{"formula": "LaCuNiP2", "sg": "#119", "xc": "DFT-r2SCAN", "computed energy band gap [eV]": 0.00}
{"formula": "rutile GeO2", "sg": "#136", "case": "uniaxial strain ∥ [001]: -0.8%", "xc": "rigid-ion Morse (force field)", "energy relative to the unstrained structure [meV atom⁻¹]": 0.905, "σ (uniaxial, tension positive) [GPa]": -3.861}
{"formula": "InAl2P2As", "sg": "#119", "case": "uniaxial strain ∥ [110]: -2.4%", "xc": "PET-OMAD-S (machine-learned potential)", "average volume per atom [Å³ per atom]": 22.6}
{"formula": "Sr2Ca2Pb2P2BiSb", "sg": "#8", "xc": "DFT-r2SCAN", "average volume per atom [Å³ per atom]": 32.7}
{"formula": "Pb4SnS4Se", "sg": "#166", "xc": "DFT-HSE06", "computed energy band gap [eV]": 0.57}
{"formula": "CaMn2Sn2", "sg": "#139", "xc": "DFT-HSE06", "average volume per atom [Å³ per atom]": 24.8}
{"formula": "Mg8Cu2AlZn", "sg": "#89", "case": "uniaxial strain ∥ [001]: +1%", "xc": "DFT-r2SCAN", "electronic DOS in a window of about ±0.4 eV centered on the Fermi energy [states/eV per atom]": 0.339, "energy relative to the unstrained structure [meV atom⁻¹]": 0.620, "σ (uniaxial, tension positive) [GPa]": 0.999}
{"formula": "SnGe4C", "sg": "#119", "xc": "DFT-HSE06", "computed energy band gap [eV]": 0.00}
{"formula": "CaLiLuIn", "sg": "#216", "xc": "DFT-r2SCAN", "remark": "without LO-TO splitting", "highest-frequency Γ mode without LO–TO splitting [1/cm]": 273}
{"formula": "Pt5Pb", "sg": "Cmmm", "xc": "DFT-HSE06", "lowest Γ-point phonon frequency excluding acoustic modes (imaginary reported as negative) [1/cm]": 57.70}
{"formula": "α-AgGaO2", "sg": "#166", "case": "uniaxial [0001] strain of -3%, laterally clamped", "xc": "DFT (LDA)", "energy relative to the unstrained structure [meV atom⁻¹]": 17.25, "σ (uniaxial, tension positive) [GPa]": -16.21}
{"formula": "NiGe", "sg": "#129", "case": "(110)-plane biaxial strain: -4.5%, cell clamped out of plane", "xc": "DFT-HSE06", "electronic DOS in a window of about ±0.2 eV centered on the Fermi energy [states/eV per atom]": 0.215, "mean Fermi velocity ⟨vF⟩ [10⁵ m/s]": 8.069, "energy relative to the unstrained structure [meV atom⁻¹]": 80.87, "mean in-plane stress σ∥ (positive = tensile) [GPa]": -25.68}
{"formula": "B5N4Sb", "sg": "I-4", "xc": "PET-MAD-S 1.6+D3(BJ) (machine-learned potential)", "average volume per atom [Å³ per atom]": 8.0}
{"formula": "delafossite ScCuO2", "sg": "R-3m", "case": "-0.8% uniaxial strain along [1-100]", "expt.": "unstrained ScCuO2 (R-3m): volume 12.75 Å³/atom (diffraction)", "xc": "rVV10", "average volume per atom [Å³ per atom]": 13.1}
{"formula": "BaCaBO3F", "sg": "#174", "xc": "DFT (LDA)", "average volume per atom [Å³ per atom]": 14.0}
{"formula": "CdZn3Se4", "sg": "#160", "case": "(11-20)-plane biaxial strain: +1.2%", "xc": "DFT-HSE06", "lattice parameter a [angstrom]": 4.128, "cell parameter along the c axis [angstrom]": 40.95, "density ρ [g/cm³]": 5.203, "mean NN distance [angstrom]": 2.502, "minimum first-shell distance around Cd [angstrom]": 2.612, "distance from cadmium to the furthest atom in its first coordination sphere [angstrom]": 2.667}
{"formula": "CdLa2", "sg": "#63", "xc": "DFT-HSE06", "computed energy band gap [eV]": 0.00}
{"formula": "Ag6TaNbS8", "sg": "#115", "xc": "r2SCAN+D3(BJ)", "heat of formation [eV/atom]": -0.57}
{"formula": "TaV3Sn4", "sg": "#38", "xc": "r2SCAN+SOC", "remark": "doubtful: it includes the strain energy of another functional's geometry", "formation energy referenced to the I4/mmm phases of VSn and TaSn [meV atom⁻¹]": 24.67}
{"formula": "Na3Sr3AsSb2", "sg": "#189", "xc": "DFT-HSE06", "average volume per atom [Å³ per atom]": 30.5}
{"formula": "Mg2STe", "sg": "#156", "xc": "DFT-HSE06", "computed energy band gap [eV]": 2.38}
{"formula": "NaZr2SbTe2", "sg": "R-3m", "xc": "DFT-HSE06", "average volume per atom [Å³ per atom]": 27.0}
{"formula": "IrPt4", "sg": "I4/m", "case": "+1% uniaxial strain along [110]", "xc": "MS-PBEl", "electronic DOS in a window of about ±0.2 eV centered on the Fermi energy [states/eV per atom]": 1.457, "energy relative to the unstrained structure [meV atom⁻¹]": 1.194, "σ (uniaxial, tension positive) [GPa]": 2.489}
{"formula": "Y3Ni2Ag", "sg": "#123", "xc": "PET-OMat-S (machine-learned potential)", "G_Hill [GPa]": 31.06, "Hill-averaged Young's modulus [GPa]": 82.05, "stiffness matrix element C11 [GPa]": 122.3, "stiffness matrix element C12 [GPa]": 56.61, "stiffness matrix element C13 [GPa]": 52.77, "stiffness matrix element C33 [GPa]": 118.0}